Simulation summary

LAK run on Ta2ScLuO8 (space group P2), -0.75% isotropic strain within the (100) plane finished: computed smallest direct gap = 4.861 eV
hybrid DFT (HSE06) run on Al4In2P5Sb (space group P3m1), +1.5% isotropic strain within the (10-10) plane finished: computed smallest direct gap = 1.064 eV, energy relative to the unstrained cell = 4.916 meV/atom, mean in-plane stress, positive in tension = 2.209 GPa
r2SCAN+D3(BJ) run on As2S2Se (space group R-3m), +0.75% isotropic strain within the (0001) plane finished: computed smallest direct gap = 0.968 eV
r2SCAN0 run on C10H14O4Pt (space group P-1), -0.5% biaxial strain in the (001) plane finished: computed smallest direct gap = 4.564 eV
HSE06@PBE run on HfZr3O8 (space group P1) finished: computed smallest direct gap = 6.107 eV
SCAN0 run on NiAs-type MgS (space group P63/mmc) finished: computed smallest direct gap = 6.038 eV, energy relative to the P63mc structure = 3.57 meV/atom
hybrid DFT (HSE06) run on Lu2C2N4O (space group C2/c), lattice parameters set to La2C2N4O values finished: computed smallest direct gap = 4.593 eV
HSE06+D3(BJ) run on InSb3S3Te3 (space group Pm) finished: computed smallest direct gap = 0.985 eV
HSEsol run on PbO2 (space group I41/amd), +3% biaxial strain in the (100) plane, other dimensions held (remark: doubtful) finished: computed smallest direct gap = 1.117 eV
HSE06+D3(BJ) run on C7H11NO5 (space group P-1) (remark: doubtful: the cell may not be fully relaxed) finished: computed smallest direct gap = 3.936 eV, hole mass (harmonic mean over directions) = 6.711 m_e
DFT (r2SCAN) run on Cd4Hg2SeTe5 (space group Cm) finished: computed smallest direct gap = 0.434 eV
hybrid DFT (HSE06) run on Al5P2As3 (space group I-4m2) finished: computed smallest direct gap = 2.271 eV, median energy of the optical transitions = 5.554 eV
hybrid DFT (HSE06) run on cubic PbHfO3 (space group Pm-3m) finished: computed smallest direct gap = 3.476 eV [experimental value: PbHfO3 (perovskite, Pbam): band gap 3.4 eV (optical measurement)]
hybrid DFT (HSE06) run on famatinite Cu3SbS4 (space group I-42m), ε_[110] = +1.6%, uniaxial (remark: doubtful) finished: computed smallest direct gap = 0.424 eV [experimental value: unstrained Cu3SbS4 (famatinite, I-42m): band gap 0.74 eV (298 K)]
WC run on GeO2 (space group P6322) finished: computed smallest direct gap = 3.210 eV [experimental value: GeO2 (rutile, P42/mnm): band gap 4.68 eV]
hybrid DFT (HSE06) run on Pb3BeSSe3 (space group Cm) finished: computed smallest direct gap = 2.146 eV, shear modulus (Hill average) = 11.67 GPa, Young's modulus (Hill average) = 30.31 GPa, Poisson's ratio (Hill average) = 0.299, longitudinal speed of sound in a polycrystal = 2.468 km/s, transverse speed of sound in a polycrystal = 1.323 km/s
vdW-DF-cx run on Ag2BiPO6 (space group C2/m) finished: computed smallest direct gap = 0.333 eV
BEEF-vdW run on Pb2ZrCaO6 (space group F-43m) finished: computed smallest direct gap = 2.802 eV
HSE06+D3(BJ) run on C10H10AuN2S8 (space group P-1) finished: computed smallest direct gap = 0.405 eV
B3LYP run on ScGe3O6H3 (space group R3m) finished: computed smallest direct gap = 3.831 eV
DFT (r2SCAN) run on SnPb3S3Se (space group R3m) finished: computed smallest direct gap = 0.373 eV
optB86b-vdW run on BiLuO4 (space group I41/a) finished: computed smallest direct gap = 1.013 eV
DFT (r2SCAN) run on VNbCu2O6 (space group R3), ε_[0001] = -1.5%, uniaxial finished: computed smallest direct gap = 0.847 eV
optB88-vdW run on C7H7NO2S4 (space group P21/c), pressurized to 2 GPa finished: computed smallest direct gap = 1.284 eV